{"compound": "LaMnSi", "space_group": "P4/nmm, no. 129", "method": "r2SCAN meta-GGA", "V/N [Å³/atom]": 22.2}
{"compound": "NaSi2N3", "space_group": "Cmc21", "method": "r²SCAN+rVV10", "V/N [Å³/atom]": 10.5, "experiment": "volume 10.59 Å³/atom (293 K, diffraction)"}
{"compound": "LaPdCd", "space_group": "P-62m, no. 189", "method": "r2SCAN meta-GGA", "V/N [Å³/atom]": 23.9}
{"compound": "Sc₁₀C₃Sb₄", "space_group": "I4/mmm, no. 139", "method": "r2SCAN meta-GGA", "V/N [Å³/atom]": 19.4}
{"compound": "HfAsSe", "space_group": "Immm", "method": "r2SCAN meta-GGA", "V/N [Å³/atom]": 20.1}
{"compound": "EuInN", "space_group": "P4/nmm", "method": "r2SCAN meta-GGA", "V/N [Å³/atom]": 19.2}
{"compound": "Sc5GaS4", "space_group": "I4/m", "method": "r2SCAN meta-GGA", "V/N [Å³/atom]": 18.4}
{"compound": "Y₃Ga₃Si", "space_group": "Imm2, no. 44", "method": "r2SCAN meta-GGA", "V/N [Å³/atom]": 22.1}
{"compound": "Fe₅Ni₇", "space_group": "C2/m, no. 12", "method": "r²SCAN+rVV10", "V/N [Å³/atom]": 11.0}
{"compound": "KAgCO₃", "space_group": "Ibca, no. 73", "method": "r²SCAN+rVV10", "V/N [Å³/atom]": 13.9, "experiment": "volume 14.58 Å³/atom (293 K, diffraction)"}
{"compound": "wolframite-type NiMoO4", "space_group": "P2/c", "method": "r²SCAN+U", "V/N [Å³/atom]": 10.6}
{"compound": "Ba₃AgN", "space_group": "P6₃/mmc, no. 194", "method": "r2SCAN meta-GGA", "V/N [Å³/atom]": 34.8}
{"compound": "Y₂TiSnO₇", "space_group": "Imma, no. 74", "method": "r²SCANh", "V/N [Å³/atom]": 12.1}
{"compound": "SrTiTeO₆", "space_group": "P312, no. 149", "method": "r2SCAN meta-GGA", "V/N [Å³/atom]": 13.9}
{"compound": "Sc₄Al₂N", "space_group": "Cmmm, no. 65", "method": "r²SCAN+rVV10", "V/N [Å³/atom]": 17.8}
{"compound": "tetragonal CuRh₂O₄", "method": "r2SCAN meta-GGA", "V/N [Å³/atom]": 10.9, "experiment": "volume 10.76 Å³/atom (295 K, diffraction)"}
{"compound": "Zr₂ON₂", "space_group": "C2/m, no. 12", "method": "HSE06 hybrid DFT", "V/N [Å³/atom]": 12.0}
{"compound": "CaMnSi2O6", "space_group": "C2/c", "method": "HSE06 hybrid DFT", "V/N [Å³/atom]": 11.7, "experiment": "volume 11.48 Å³/atom (diffraction)"}
{"compound": "Mg₆AgIn₃", "space_group": "P2₁/m, no. 11", "method": "r2SCAN meta-GGA", "V/N [Å³/atom]": 21.6}
{"compound": "LaFeTeO₆", "space_group": "P312, no. 149", "method": "r²SCAN+U", "V/N [Å³/atom]": 13.6}
{"compound": "YGaN₂", "space_group": "Pmc2₁, no. 26", "method": "HSE06 hybrid DFT", "V/N [Å³/atom]": 14.4}
{"compound": "Li₂Sn", "space_group": "Cmcm, no. 63", "method": "r2SCAN meta-GGA", "V/N [Å³/atom]": 19.1}
{"compound": "9R-BaRuO₃", "method": "r2SCAN meta-GGA", "V/N [Å³/atom]": 13.8, "experiment": "volume 13.78 Å³/atom (diffraction)"}
{"compound": "Mg₆Rh", "space_group": "Cmcm, no. 63", "method": "r2SCAN meta-GGA", "V/N [Å³/atom]": 20.3}